Calculated properties

Crystal  Space group  Case  Functional  Remark  Result  lab value
TiHf5C5N  P2/m  neutral N interstitial, 24-atom cell, from the pure elements  r²SCAN+SOC  doubtful: it includes the strain energy of another functional's geometry  formation energy 3.14 eV  -
LiTaCoGa  F4̄3m, cubic  -  r2SCAN  -  V/N 12.6 Å^3/atom  -
In₂Ga₆As₂Bi₃Sb₃  C2, monoclinic  -  PBEsol  -  formation enthalpy -0.06 eV per atom  -
NbVO₅  P2₁/m, monoclinic  -  r²SCAN+D3(BJ)  -  V/N 13.0 Å^3/atom  -
Zn₂BiVO₆  P1̄, triclinic  arsenic at the oxygen position (As_O) (site 1 of 6), 1 out of 24  HSE06  -  substitutional energy 5.93 eV  -
C54-titanium disilicide  -  -  r²SCAN+D3(BJ)  -  formation enthalpy -0.59 eV per atom  formation enthalpy -171 kJ/mol, or -0.591 eV/atom (solute-solvent drop calorimetry)
Ba₆PtS₅  C2/m, monoclinic  -  PET-OMAD-S (machine-learned potential)  -  formation enthalpy -1.83 eV per atom  -
Ta3VW4  P4/mmm  (110) surface, 6.7 Å film  r²SCAN+D3(BJ)-ATM+SOC  -  work function 4.84 eV  -
In3AlPAs3  Pm  neutral Al interstitial, 32-atom cell, from the pure elements  r2SCAN  -  formation energy 3.35 eV  -
MoCr8  -  (101) film, about 8 Å thick ({310} on the underlying cubic axes), with V for the outermost Cr  PBEsol  -  work function 3.91 eV  -
Cd₃SbBr₃  Pm, monoclinic  -  TM  -  calculated width of the largest electronic gap close to E_F 0.764 eV; calculated E_gap (HOMO-LUMO) 0.764 eV  -
Co₂ZrSi₂  I4/mmm, tetragonal  copper at the silicon position (CuSi), 1 out of 10  r2SCAN  -  unit cell dimension a 3.732 angstrom; c 9.563 angstrom; average nearest-neighbor distance at the 5-coordinate dopant site 2.322 angstrom; change in average atomic volume 0.285 %  -
Zr₂WMoC₄  P2/m, monoclinic  neutral molybdenum vacancy (VMo), supercell of 32 atoms  PBEsol  -  density of states N(E) averaged over approximately E_F ± 0.4 eV 0.320 states/eV per atom  -
IrNiGe₂Si₂  R3̄m, rhombohedral  bismuth at the germanium position (BiGe), 1 out of 8  SevenNet-0 (machine-learned potential)  doubtful: it relaxed to a cell whose proportions differ from the given one's by over 8%  substitutional energy 0.62 eV  -
Zr₆FeCo₅  Cmmm, orthorhombic  -  EAM (force field)  -  V/N 16.0 Å^3/atom  -
ZnAl₄O₇  C2/c, monoclinic  neutral oxygen vacancy (VO) (site 1 of 4), supercell of 48 atoms  PBEsol  -  calculated width of the largest electronic gap close to E_F 2.382 eV; calculated E_gap (HOMO-LUMO) 2.382 eV  -
Ta₂Nb₄MoC₇  R3̄m, rhombohedral  -  MACE-MPA-0 (machine-learned potential)  -  compression modulus 347 GPa  -
W₃MoSe₇Te  Pm, monoclinic  neutral tellurium on the selenium site (TeSe) (site 6 of 7), 24-atom supercell, elemental reference states  r²SCAN+D3(BJ)  -  formation energy 0.83 eV  -
CoSi₄  P3₁21, trigonal  neutral silicon vacancy (VSi) (site 2 of 3), supercell of 30 atoms, under silicon-rich conditions  HSE06  doubtful: it includes the strain energy of another functional's geometry  formation energy 1.92 eV  -
SrMg₂F₆ (101̄1)  P3̄1m, trigonal  13.6 Å thick layer  r2SCAN  -  ionization potential 8.49 eV  -
Sr₇Ca₃  P1̄, triclinic  -  HSE12s  -  density of states N(E) averaged over approximately E_F ± 0.2 eV 1.067 states/eV per atom  -
Fe₂Pd₃Ni (100)  C2/m, monoclinic  15.8 Å thick layer  EAM (force field)  -  surface energy 1.86 J m-2  -
YTi₂Rh₂  I4/mmm, tetragonal  -  PBEsol  -  density of states N(E) averaged over approximately E_F ± 0.2 eV 0.982 states/eV per atom; arithmetic mean of the Voigt and Reuss shear moduli 31.53 GPa; VRH Young's modulus 87.84 GPa; c11 166.8 GPa; c12 126.9 GPa; c13 115.5 GPa  -
Ga₄Al₂AsSb₅  P3m1, trigonal  bismuth at the antimony position (BiSb) (site 3 of 5), 1 out of 20  PET-OMat-S+D3(BJ) (machine-learned potential)  -  substitutional energy 0.55 eV  -
In₃Ga₃AsP₅  Pm, monoclinic  -  HSE06  -  mass per unit volume 4.410 g/cm^3; average nearest-neighbor distance 2.426 angstrom; unit cell dimension a 6.951 angstrom; b-axis lattice constant 12.21 angstrom; c 6.952 angstrom; lattice angle β of the conventional cell 90.77 degrees  -
ScHf₃Ir₁₂  P4/mmm, tetragonal  neutral iridium vacancy (VIr) (site 1 of 5), supercell of 32 atoms  HISS  -  density of states N(E) averaged over approximately E_F ± 0.4 eV 0.503 states/eV per atom  -
Al2BP2As  P3m1  (11-20) surface, 7.4 Å film  r2SCAN  -  CBM depth below vacuum 4.36 eV  -
IrSn₃Pb  Aem2, orthorhombic  -  PBEsol  -  R at 589 nm 61.41 %; 589 nm refractive index 3.370; extinction coefficient at 589 nm 3.979; 193 nm refractive index 0.777; extinction coefficient at 193 nm 2.353  -
stannite Cu₂HgGeS₄  -  silicon at the copper position (SiCu), 25% Si-doped  r2SCAN  -  c 11.89 angstrom; average nearest-neighbor distance at the 4-coordinate dopant site 2.150 angstrom; change in average atomic volume 5.318 %  -
AgNCO  P2₁/m, monoclinic  phosphorus at the oxygen position (PO), 1 out of 8  rVV10  doubtful: it relaxed to a cell whose proportions differ from the given one's by over 8%  substitutional energy 1.54 eV  -
LaIrGe2Si  I4mm  -  MS0  doubtful: it includes the strain energy of another functional's geometry  formation enthalpy -0.74 eV per atom  -
TaMoIr2Co4  Amm2  neutral Ir vacancy, 32-atom cell, from the pure elements  PBEsol  -  formation energy 2.98 eV  -